Simulation summary

## BaScP (barium scandium phosphide) (space group No. 129), (101) face, 7.8 Å film
PBEsol results
surface energy per unit area: 0.93 J/m2

## Ba-Sr-Ag compound Ba2SrAg6 (space group No. 191)
PET-OMat-S (machine-learned potential) results
VRH shear modulus G: 13.65 GPa
Young's modulus E in the Hill approximation: 35.94 GPa
elastic tensor component C11: 60.91 GPa
elastic tensor component C12: 35.67 GPa
elastic tensor component C13: 22.53 GPa
elastic tensor component C33: 33.27 GPa

## Mn3Re3Cd2Ge4 (manganese rhenium cadmium germanide) (space group No. 65)
MACE-MPA-0 (machine-learned potential) results
VRH shear modulus G: 56.45 GPa
Young's modulus E in the Hill approximation: 145.5 GPa
highest zone-center phonon frequency of the computed cell: 225.1 cm-1
Poisson's ratio νH in the Hill approximation: 0.289
longitudinal sound velocity vl (polycrystalline): 4.431 km/s
transverse acoustic velocity vT in polycrystalline form: 2.414 km/s

## La2S3 (lanthanum sulfide) (space group No. 12), neutral interstitial sulfur, 30-atom cell, La-rich
PBEsol results
formation energy E_f: 3.62 eV

## Ti-Rh-Cu compound Ti6RhCu (space group No. 139)
r2SCAN+SOC results
remark: doubtful: it includes the strain energy of another functional's geometry
formation energy from the elements: -0.26 eV per atom

## Sc3NbO (scandium niobium oxide) (space group No. 166), substitutional tantalum on the niobium site, 1 in 7
HSE06 results
density of electronic states g(E) within roughly 0.4 eV on either side of the Fermi level: 0.825 states/eV per atom

## ZrGe (zirconium germanide) (space group No. 63), (010) face, 5.0 Å film
HSEsol+SOC results
remark: doubtful
work function φ: 3.53 eV

## Ca2AgCu4As3 (calcium silver copper arsenide) (space group No. 21)
HSE06 results
density of electronic states g(E) within roughly 0.4 eV on either side of the Fermi level: 0.214 states/eV per atom

## Ba8Pd4TeS3 (space group No. 12)
PET-OMAD-S+D3(BJ) (machine-learned potential) results
VRH shear modulus G: 20.14 GPa
Young's modulus E in the Hill approximation: 51.63 GPa
highest zone-center phonon frequency of the computed cell: 184.3 cm-1
mixing energy relative to Ba2PdS and Ba2PdTe in the Imma structure: 9.320 meV per atom
Poisson's ratio νH in the Hill approximation: 0.282
longitudinal sound velocity vl (polycrystalline): 3.410 km/s

## SrAgCuGe2 (space group I-4m2)
MACE-MPA-0 (machine-learned potential) results
VRH shear modulus G: 26.20 GPa
Young's modulus E in the Hill approximation: 68.81 GPa
elastic tensor component C11: 105.4 GPa
elastic tensor component C12: 25.64 GPa
elastic tensor component C13: 50.29 GPa
elastic tensor component C33: 90.12 GPa

## Sr5O4 (space group I4/m), W substituting for Sr (5-fold site), 1 in 20
AM05 results
remark: doubtful: it includes the strain energy of another functional's geometry
ΔE_sub: 6.05 eV

## Ca-Au-Cu compound Ca2AuCu (space group No. 123)
PBEsol results
density of electronic states g(E) within roughly 0.4 eV on either side of the Fermi level: 0.630 states/eV per atom

## MgLa2SiO6 (space group I4/m), (100) surface, 10.7 Å film
PBEsol results
calculated energy band gap: 3.56 eV

## Rh3GeBi2 (space group No. 8), substitutional lead on the bismuth site, 1 in 12
AM05 results
remark: doubtful: it includes the strain energy of another functional's geometry
ΔE_sub: 0.24 eV

## Sr3AlGaAs4 (space group Cm)
r2SCAN results
avg. distance from Ga to its 4 NNs: 2.554 Å
avg. distance from Al to its 4 NNs: 2.533 Å

## Y6PSe3S2 (space group No. 12)
r2SCAN results
V/N: 22.9 Å³/atom

## ZrS (zirconium sulfide), (100) surface slab, about 9 Å thick, with O for the outermost S
HSE06 results
work function φ: 3.14 eV

## MnRu2As (manganese ruthenium arsenide) (space group No. 225), (110) face, 8.4 Å film
r2SCAN results
magnetization M: 0.84 μ_B/atom

## Fe5Ir (space group Cmmm), (010) surface, 13.0 Å film
PBEsol+DMFT results
largest local d moment surviving at long times in the paramagnet: 2.794 Bohr magnetons
largest instantaneous d-shell magnetic moment: 2.944 Bohr magnetons

## Sc2In2S (scandium indium sulfide) (space group No. 166), (11-20) face, 8.7 Å film
r2SCAN results
work function φ: 3.12 eV

## Eu-Hg-Pb compound EuHgPb (space group No. 186), (10-10) face, 4.3 Å film
r2SCAN results
remark: doubtful: it includes the strain energy of another functional's geometry
surface energy per unit area: 0.76 J/m2

## Ru2IrSi3 (ruthenium iridium silicide) (space group No. 123), (110) face, 10.4 Å film
r2SCAN results
surface energy per unit area: 0.88 J/m2

## Mg2SeTe (space group R-3m), (11-20) surface, 10.0 Å film
CHGNet 0.3.0 (machine-learned potential) results
surface energy per unit area: 0.29 J/m2

## KLiCu2Cl4 (space group I222), (001) surface, 16.0 Å film
r2SCAN results
ionization potential (IP): 5.33 eV

## Y-Ag compound Y4Ag (space group No. 87), neutral interstitial silver, 25-atom cell, Ag-rich
r2SCAN results
formation energy E_f: 0.67 eV

## Ba2TiSnO6 (barium titanium tin oxide) (space group No. 225)
PBEsol results
V/N: 13.3 Å³/atom

## B8 AlAs, substitutional mercury on the aluminum site, 1 in 18
r2SCAN results
length of lattice vector a: 3.772 Å
lattice parameter c: 5.968 Å
average distance from the dopant site to its 6 nearest neighbors: 2.759 Å
volume change per atom: 1.658 %

## Ag2In (space group Pnma), (100) surface, 11.9 Å film
HSE06 results
calculated energy band gap: 0.00 eV

## Ag2HgSiS3Se (010) surface (space group No. 8), 3.9 Å film
HSE06 results
electron affinity: 4.54 eV

## V-Al compound V2Al3 (space group No. 213), (110) face, 9.4 Å film
PBEsol results
surface energy per unit area: 2.07 J/m2

## 2H-AgAlO2
PBEsol results
V/N: 11.0 Å³/atom
observed: volume = 11.09 Å³/atom (diffraction)

## Sc8Se3S4 (space group No. 12), neutral scandium vacancy defect (next to 3 S and 2 Se), 30-atom cell, from the pure elements
PET-OMAD-S (machine-learned potential) results
formation energy E_f: 1.60 eV